Computed values

Calculations on NbRh in P4/mmm, no. 123 with r2SCAN+rVV10 yield an atomic volume of 15.5 Å^3/atom. In experiments on it, the volume is 15.38 Å³/atom (diffraction).
Calculations on AcAlN2 in P21/c with r²SCAN yield an atomic volume of 15.7 Å^3/atom.
Calculations on Cs3NaW2O8 in P-3m1, no. 164 with r²SCAN yield an atomic volume of 20.7 Å^3/atom.
With r²SCAN, we obtain for CuBe2O2F in Cmc21, no. 36 an atomic volume of 8.5 Å^3/atom.
Calculations on SrGa2O4 in P21/m, no. 11 with r²SCAN yield an atomic volume of 12.6 Å^3/atom. In the lab, SrGa2O4 (P21/c) shows a volume of 14.42 Å³/atom (diffraction).
With r²SCAN, we obtain for Mg2V2O7 in C2/m, no. 12 an atomic volume of 12.0 Å^3/atom. As measured, Mg2V2O7 (P-1) has a volume of 12.13 Å³/atom (diffraction).
Calculations on CaYSi2 in Pmn21, no. 31 with r²SCAN yield an atomic volume of 22.6 Å^3/atom.
Calculations on vacancy-ordered double perovskite Cs2SnBr6 in Fm-3m with r2SCAN+rVV10 yield an atomic volume of 34.8 Å^3/atom.
Calculations on hexagonal La2O3 with r²SCAN yield an atomic volume of 16.4 Å^3/atom. In experiments on La2O3 (Ia-3), the volume is 18.62 Å³/atom (diffraction).
Calculations on ThRuGe2 in Pnma, no. 62 with PBEsol yield an atomic volume of 19.3 Å^3/atom.
Calculations on BaTh2Si6 in P6/mmm, no. 191 with r2SCAN+rVV10 yield an atomic volume of 21.8 Å^3/atom.
With PBEsol, we obtain for K2Li3InS4 in P4222, no. 93 an atomic volume of 21.7 Å^3/atom.
With vdW-DF-cx, we obtain for I-Cu2WSe4 an atomic volume of 23.0 Å^3/atom.
With r²SCAN, we obtain for PrNi2Ge2 in I4/mmm, no. 139 an atomic volume of 16.9 Å^3/atom. Experiment gives it a volume of 16.77 Å³/atom (diffraction).
With r2SCAN+rVV10, we obtain for AlF3 in P6/mmm an atomic volume of 12.5 Å^3/atom. As measured, AlF3 (R-3c) has a volume of 10.92 Å³/atom (diffraction).
With r²SCAN, we obtain for CsKMg2F6 in Fm-3m, no. 225 an atomic volume of 13.7 Å^3/atom.
With r2SCAN+rVV10, we obtain for WAlB in Cmcm, no. 63 an atomic volume of 11.5 Å^3/atom.
Calculations on ScNbO4 in C2/m, no. 12 with r²SCAN yield an atomic volume of 13.7 Å^3/atom.
With r²SCAN, we obtain for SmCo2B2 in C2/c, no. 15 an atomic volume of 12.1 Å^3/atom.
With r²SCAN, we obtain for Sc2Ni2Sn in P4/mbm an atomic volume of 16.8 Å^3/atom. When Sc2Ni2Sn (P4/mbm) is measured, the volume is 17.00 Å³/atom (diffraction).
With r2SCAN+rVV10, we obtain for PbZn2SnO6 in R-3, no. 148 an atomic volume of 11.7 Å^3/atom.
With r²SCAN, we obtain for ZrTi2Al in Cmcm, no. 63 an atomic volume of 18.2 Å^3/atom.
Calculations on TlCl2 in I41/a, no. 88 with r2SCAN+rVV10 yield an atomic volume of 30.5 Å^3/atom.
Calculations on Al3BO6 in Pnma with BEEF-vdW yield an atomic volume of 8.5 Å^3/atom.